Simulation summary

| crystal | space group | case | theory | remark | result | experiment |
|---|---|---|---|---|---|---|
| Sc2TiZnN | P4/mmm | -4.5% uniaxial strain along [001] | PET-OMat-S (machine-learned potential) | - | volume 15.7 Å³/atom | - |
| Sc2RuNi | Fm-3m | - | HLE17 | - | density of states within about 0.2 eV of the Fermi energy 0.531 states/eV per atom; average v_F 3.909 10⁵ m/s | - |
| SnGeSSe3 | P21/m | - | optPBE-vdW | - | enthalpy of formation -0.25 eV/atom | - |
| Co5AlCu | I4mm | - | PBEsol | - | enthalpy of formation -0.03 eV/atom | - |
| Zr2MnCu | Immm | - | MACE-MPA-0 (machine-learned potential) | - | VRH shear modulus G 42.30 GPa; E_Hill 111.0 GPa; frequency of the highest optical mode at Γ in the computed cell 184.7 cm⁻¹; total energy with respect to the P4/mmm configuration with 33% unlike-atom pairs 38.04 meV per atom; VRH Poisson's ratio 0.313; polycrystalline longitudinal sound velocity 4.601 km s⁻¹ | - |
| PbCO3 | Pmmn | - | mTASK | doubtful | average electron effective mass 1.53 m_0 | - |
| magnesium germanium nitride (MgGeN2) | R-3m | +0.5% uniaxial deformation along [1-100] | PET-OMat-S+D3(BJ) (machine-learned potential) | - | volume 9.4 Å³/atom | - |
| C5H4Br2OS2 | C2/c | at 2 GPa | r²SCAN+D3(BJ) | - | hole effective mass m_h* harmonically averaged over directions 0.863 m_0 | - |
| hafnium digermanide (HfGe2) | Cmcm | uniaxially strained by +2% along [001], zero transverse strain | PBEsol | - | density of states within about 0.2 eV of the Fermi energy 0.284 states/eV per atom; elastic strain energy 4.585 meV per atom; applied uniaxial stress (σ > 0 for tension) 4.250 GPa | - |
| Cd2Hf3O8 | C2/m | - | PET-OMat-S (machine-learned potential) | - | volume 14.3 Å³/atom | - |
| CoNiRu | P3m1 | - | PBEsol+DMFT | - | long-time d-shell moment in the paramagnet (maximum over sites) 0.598 Bohr magnetons; maximum equal-time d-shell moment 1.593 Bohr magnetons; quasiparticle mass enhancement factor m*/m_b 1.763 | - |
| BaSrSc4O8 | P1 | - | LDA | - | average electron effective mass 0.52 m_0 | - |
| TaTiSi | P-62m | - | LAK | - | density of states within about 0.2 eV of the Fermi energy 0.722 states/eV per atom | - |
| Au2InPd7Sn2 | Cm | at a pressure of 5 GPa | r²SCAN | - | lattice parameter a 5.912 angstrom; cell parameter along the b axis 9.065 angstrom; cell parameter along the c axis 7.403 angstrom; mass per unit volume 12.73 g/cm^3; average nearest-neighbor distance 2.745 angstrom; minimum first-shell coordination distance d_min of In 2.721 angstrom | - |
| NbPd3Zn2 | P4/mmm | - | LAK | - | density of states within about 0.2 eV of the Fermi energy 0.370 states/eV per atom | - |
| Au2InAsSe4 | I-4 | - | HSE06 | - | computed direct gap E_g,dir 1.315 eV | - |
| C8H6F3NO | P-1 | at a pressure of 1.5 GPa | r²SCAN+D3(BJ) | - | volume 8.8 Å³/atom | C8H6F3NO (P-1) at ambient pressure: volume 10.30 Å³/atom (150 K, diffraction) |
| ScZr4In | Cmmm | - | HSE06 | - | lowest optical-branch frequency at the BZ center (negative for an imaginary mode) 95.45 cm⁻¹ | - |
| Cs4PtO4 | C2/m | (001) plane strained biaxially by +1.5% | OFR2 | - | density of states within about 0.2 eV of the Fermi energy 1.366 states/eV per atom | - |
| TiBi2FeO6 | R3 | - | HSE06 | - | volume 12.9 Å³/atom | - |
| TaGeW2Si2 | Amm2 | - | TM | - | density of states within about 0.2 eV of the Fermi energy 0.568 states/eV per atom | - |
| Sn2H2Cl4 | P21/c | +2% biaxial strain in the (001) plane | PBE0 | - | computed E_g 5.10 eV | - |
| tin ditelluride (SnTe2) | Pa-3 | (111) plane strained biaxially by -1.5% | HSE06 | - | elastic strain energy 0.984 meV per atom; mean in-plane stress σ_∥ (positive = tensile) -0.265 GPa | - |
| AsTe | Fm-3m | - | r²SCAN+D3(BJ) | - | density of states within about 0.2 eV of the Fermi energy 0.468 states/eV per atom; average v_F 16.13 10⁵ m/s | - |
| TiAg2Al | Fm-3m | - | EAM (force field) | - | C11 99.15 GPa; C12 102.6 GPa; C44 52.52 GPa | - |
| AgTl5 | P4/mmm | - | PBEsol | - | lowest optical-branch frequency at the BZ center (negative for an imaginary mode) 17.31 cm⁻¹ | - |
| BaCu2SiSe4 | I222 | +0.8% uniaxial strain along [100] | HSE06 | - | computed direct gap E_g,dir 1.727 eV; elastic strain energy 0.347 meV per atom; applied uniaxial stress (σ > 0 for tension) 0.586 GPa | unstrained BaCu2SiSe4 (P3221): band gap 2.62 eV (powder) |
| RuNi2Al3 | P4/mmm | - | SevenNet-l3i5 (machine-learned potential) | - | VRH shear modulus G 48.42 GPa; E_Hill 131.3 GPa; C11 201.7 GPa; C12 133.5 GPa; C13 121.5 GPa; C33 209.9 GPa | - |
| Ru7Ir | P4/mmm | - | SevenNet-0 (machine-learned potential) | doubtful: it relaxed to a cell whose proportions differ from the given one's by over 8% | enthalpy of formation 0.04 eV/atom | - |
| Sn6SSe2Te3 | C2/m | - | PET-MAD-S 1.6 (machine-learned potential) | - | enthalpy of formation -0.34 eV/atom | - |
| AgZnNbO4 | I-4 | (001) plane strained biaxially by -1.5% | SG4 | - | volume 16.1 Å³/atom | - |
| Zr3Ru2Pt | P4/mmm | (001) plane strained biaxially by +3% | r²SCAN | - | strain perpendicular to the (001) plane -4.617 % | - |